| crystal | symmetry | case | theory | remark | result | experiment |
|---|---|---|---|---|---|---|
| Al4Se3S | - | sheet | GGA-PBEsol | - | conduction band minimum below the vacuum level 4.00 eV | - |
| Nb3B4 | Immm | - | r²SCAN | - | average DOS within approximately ±0.2 eV of the Fermi level 0.284 states/eV per atom | - |
| W6BaO18 | P6mm, #183 | - | GGA-PBEsol | - | formation energy -2.34 eV per atom | - |
| FeLa2SrO6 | R-3, #148 | - | GGA-PBEsol | - | formation energy -2.69 eV per atom | - |
| W3Fe | R-3m | - | r²SCAN | - | average DOS within approximately ±0.2 eV of the Fermi level 0.558 states/eV per atom; average v_F 5.315 10⁵ m/s; near-E_F spin polarization 31.00 %; highest spin moment of any atom 2.758 μ_B | - |
| LiF | - | - | PET-OMAD-S (machine-learned potential) | - | volume per atom 8.0 Å3/atom | volume 8.17 Å³/atom (diffraction) |
| Fe4Co3Pd | Im-3m | -1.5% uniaxial strain along [111] | EAM (force field) | - | volume per atom 11.7 Å3/atom | - |
| In2GaAlO6 | P-6m2 | -0.5% biaxial strain in the (0001) plane | HSE06@PBE | - | calculated E_g (direct) 3.811 eV | - |
| CdPb4SeTe4 | R3m, #160 | - | GFN1-xTB (tight binding) | - | Voigt–Reuss–Hill shear modulus 23.28 GPa; Young's modulus (Voigt–Reuss–Hill average) 63.25 GPa; elastic constant C11 104.6 GPa; elastic constant C12 51.94 GPa; elastic constant C13 65.44 GPa; elastic constant C33 94.23 GPa | - |
| LaVO3 | Pm-3m | at 2 GPa | SCAN | - | volume per atom 11.7 Å3/atom | LaVO3 (Pm-3m) at ambient pressure: volume 11.96 Å³/atom (diffraction) |
| Al2GaInN4 | P-42m, #111 | under +2.25% shear between [110] and [001] | GGA-PBEsol | - | lowest optical phonon frequency at Γ (imaginary shown as negative) 152.7 1/cm; orientationally averaged electronic relative permittivity ε_r,∞ 5.725; n_∞ (orientational average) 2.393 | - |
| NbBiSb2O10 | Pm, #6 | using the TaNbSb2O10 cell parameters | GGA-PBEsol | - | average nearest-neighbor distance 1.952 angstrom; mean distance between the bismuth site and the 6 closest atoms 2.089 angstrom | - |
| Ga2CuO4 | Fd-3m, #227 | - | GGA-PBE | not the ground state | highest spin moment of any atom 0.569 μ_B | - |
| Al2Ga2SbAs3 | Fmm2, #42 | external pressure of 1 GPa | PET-MAD-S 1.6 (machine-learned potential) | - | volume per atom 24.0 Å3/atom | - |
| AlZr2NbO8 | I-4 | -2% uniaxial strain along [001] | GGA-PBEsol | - | strain energy per atom 4.279 meV per atom; longitudinal stress in uniaxial tension (+) or compression (−) -6.272 GPa | - |
| SnFe6As | P-6m2, #187 | under biaxial strain of -2% in the (0001) plane | GGA-PBE | - | volume per atom 12.9 Å3/atom | - |
| ordered Sn0.5Si0.5O2 | I4_1md, #109 | - | r²SCAN | - | calculated bandgap energy 3.17 eV | - |
| TaAgS3 | R3c, #161 | - | PET-OMAD-S+D3(BJ) (machine-learned potential) | without LO-TO splitting | highest optical phonon frequency at Γ 458 1/cm | - |
| rhombohedral KNbO3 | R3m | - | GW (G0W0@PBE) | - | calculated bandgap energy 3.85 eV | - |
| ScSbSe2Te | - | sheet | DFT-LDA | doubtful | conduction band minimum below the vacuum level 4.19 eV | - |
| ordered AgCd0.5Mg0.5 | P4/mmm, #123 | - | GGA-PBE | doubtful | average v_F 13.26 10⁵ m/s | - |
| GaN | - | - | GGA-PBE | - | volume per atom 11.7 Å3/atom | volume 11.52 Å³/atom (diffraction) |
| ordered GeSe0.5Te0.5 | Cm, #8 | under biaxial strain of -1% in the (010) plane | r²SCAN | - | hole effective mass m_h* harmonically averaged over directions 0.200 mₑ; strain energy per atom 1.344 meV per atom; mean biaxial stress (tension positive) -0.752 GPa | - |
| rocksalt PbTe | - | external pressure of 1.5 GPa | GGA-PBEsol | doubtful | orientationally averaged electronic relative permittivity ε_r,∞ 32.23; n_∞ (orientational average) 5.677 | PbTe (Fm-3m) at ambient pressure: refractive index 5.63 (long-wavelength electronic limit); PbTe (cubic, Fm-3m) at ambient pressure: electronic permittivity 33 |
| Hg4SeTe3 | P-43m | -3.6% uniaxial strain along [111] | SevenNet-0+D3(BJ) (machine-learned potential) | - | volume per atom 33.1 Å3/atom | - |
| Sn2Cu3Ni3 | R3m, #160 | - | WC | - | average DOS within approximately ±0.2 eV of the Fermi level 0.462 states/eV per atom | - |
| SnGe3Si2N8 | Pm, #6 | - | GGA-PBE | - | volume per atom 12.6 Å3/atom | - |
| Ge2Au2Te5 | P-3m1, #164 | - | rev-vdW-DF2 | doubtful | average DOS within approximately ±0.2 eV of the Fermi level 0.406 states/eV per atom | - |
| GeBi2STe3 | R3m, #160 | - | rev-vdW-DF2 | - | volume per atom 30.3 Å3/atom | - |
| ordered Mg0.5Cd0.5S | R3m, #160 | under biaxial strain of +1.5% in the (10-10) plane | GGA-PBEsol | - | volume per atom 24.0 Å3/atom | - |
| K2TeBrF6 | Fm-3m | at 1 GPa | r²SCAN | - | volume per atom 22.4 Å3/atom | - |
| Al7N2P3As2 | Imm2, #44 | - | GGA-PBEsol | - | m_e* 0.19 mₑ | - |